Calculated properties

formula, space group, system, observed, theory, remark, result
AuPb2Ge2, Aea2, -, -, RPBE, doubtful: it includes the strain energy of another functional's geometry, formation energy 0.1 eV per atom
SiH, P3̄m1, (0001) in-plane biaxial strain of -2%, -, LDA, -, lowest zone-center optical phonon frequency (negative if imaginary) 395.0 cm^-1
Ni₆SbTe₂, I4mm, -, -, GGA-PBE, -, density of electronic states g(E) within roughly 0.2 eV on either side of the Fermi level 0.796 states/eV per atom
Ba₂CuWSe₆, I4/m, -, -, PET-OMat-S (machine-learned potential), -, lowest zone-center optical phonon frequency (negative if imaginary) -55.19 cm^-1
NiPO₄, P3₁21, -, -, GGA-PBE, doubtful: the gap is so narrow that the bands may be inverted, harmonic mean of the directional hole effective masses 1.805 m₀
CrCl₃, -, free-standing 2D crystal, -, SCAN, -, E_vac − E_CBM 4.4 eV
ordered WGe₀.₆Si₁.₄, Fmm2, uniaxial strain ∥ [100]: -1%, -, GGA-PBE, -, d_max from Ge to its first coordination shell 2.720 angstrom; ⟨ε_⊥⟩ 0.145 %
low quartz (SiO₂), -, -, "volume = 12.56 Å³/atom (298 K, diffraction)", non-SCC DFTB (tight binding), -, average volume per atom 12 Å³/atom
Nb2S5, I4/mmm, -, -, SevenNet-l3i5 (machine-learned potential), -, lowest zone-center optical phonon frequency (negative if imaginary) -93.60 cm^-1
TiVWGe₆, P2, -, -, GGA-PBE, -, calculated E_gap 0.0 eV
MoNiP₂, P3̄m1, -, -, GGA-PBEsol, doubtful, mean Fermi speed 4.743 10⁵ m/s
TaVN₂, P6̄, uniaxial strain ∥ [11̄00]: +0.75%, -, GGA-PBEsol, doubtful, density of electronic states g(E) within roughly 0.4 eV on either side of the Fermi level 0.312 states/eV per atom
HfO₂, P4₂/nmc, uniaxial strain ∥ [001]: +3%, -, GGA-PBEsol, -, E_strain 8.406 meV/atom; axial stress under uniaxial loading (tensile positive) 8.266 GPa
GaBNP, P3m1, at p = 5 GPa, -, MACE-MPA-0 (machine-learned potential), -, lowest zone-center optical phonon frequency (negative if imaginary) 123.1 cm^-1
Ag₂CuLaCl₆, Fm3̄m, at p = 2 GPa, -, GGA-PBE, doubtful, density of electronic states g(E) within roughly 0.2 eV on either side of the Fermi level 0.321 states/eV per atom
SrTiO₃, Amm2, -, SrTiO3 (Pm-3m): smallest direct gap = 3.74 eV (photoelectrolysis quantum efficiency), HSE06, -, calculated minimum direct band gap 4.029 eV
Hf5S2Se8, P-3m1, -1.5% biaxial strain in the (0001) plane, -, PBE+D3(BJ), -, unit-cell parameter a 3.639 angstrom; c-axis lattice parameter 30.23 angstrom; ρ 7.609 g/cm3; average nearest-neighbor distance 2.620 angstrom; smallest first-neighbour distance of sulfur 2.530 angstrom; d_max from S to its first coordination shell 2.530 angstrom
TaMo₃S₇Te, Cm, -, -, PBE+D3(BJ), -, density of electronic states g(E) within roughly 0.4 eV on either side of the Fermi level 0.258 states/eV per atom
ordered Cd₀.₆Hg₀.₂Zn₀.₂Se, Cm, -, -, GGA-PBE, -, electron effective mass 0.04 m₀
In₂Ga₃AlAs₆, Cm, uniaxial strain ∥ [100]: -2%, -, GGA-PBEsol, -, unit-cell parameter a 13.35 angstrom; lattice parameter b 4.114 angstrom; c-axis lattice parameter 11.67 angstrom; ρ 5.227 g/cm3; average nearest-neighbor distance 2.463 angstrom; smallest first-neighbour distance of arsenic 2.413 angstrom
PdNi₂, I4/mmm, ferromagnetic (110) planes stacked antiferromagnetically, -, WC, -, largest atomic spin magnetic moment 0.230 μB
Ge₃Si₂C, P3m1, (0001) in-plane biaxial strain of -1%, -, MACE-MPA-0 (machine-learned potential), -, average volume per atom 18 Å³/atom
rutile (TiO₂), -, -, "highest zone-centre phonon = 826 cm⁻¹ (rutile, Raman-active B2g mode)", GGA-PBEsol, without LO-TO splitting, highest phonon wavenumber at q = 0 (without LO–TO splitting) 794 cm^-1
Au₃Sn, P6̄m2, at p = 10 GPa, -, PET-MAD-S 1.6 (machine-learned potential), -, average volume per atom 18 Å³/atom
HfSiC₂, P6₃mc, -, -, HSE06@PBE, -, calculated E_gap 1.8 eV
W₂MoGe₂Si₄, Cm, -, -, TPSS, -, density of electronic states g(E) within roughly 0.2 eV on either side of the Fermi level 0.112 states/eV per atom
ordered Mg₀.₅Cd₀.₅S, R3m, (101̄0) in-plane biaxial strain of -1.5%, -, MACE-MPA-0 (machine-learned potential), -, average volume per atom 24 Å³/atom
ordered W₀.₇₅Mo₀.₂₅S₀.₅Se₁.₅, P3m1, uniaxial strain ∥ [112̄0]: +2.4%, -, rev-vdW-DF2, -, harmonic mean of the directional hole effective masses 0.887 m₀
anti-CdCl2-type Cs₂O, R3̄m, "-3.6% (0001) biaxial strain, out-of-plane dimension fixed", Cs2O (R-3m): band gap = 2.0 eV (n-type), MS2, -, calculated E_gap 1.4 eV
CeFeCoGe₂, I4̄m2, -, -, revPBE, doubtful, density of electronic states g(E) within roughly 0.2 eV on either side of the Fermi level 1.069 states/eV per atom
Li₂MgSnGe₂, R3m, -, -, GGA-PBE, -, unit-cell parameter a 4.500 angstrom; c-axis lattice parameter 22.06 angstrom; ρ 3.890 g/cm3; average nearest-neighbor distance 2.679 angstrom
In4GaAlAs6, Cm, -, -, MACE-MPA-0 (machine-learned potential), -, K_0 56 GPa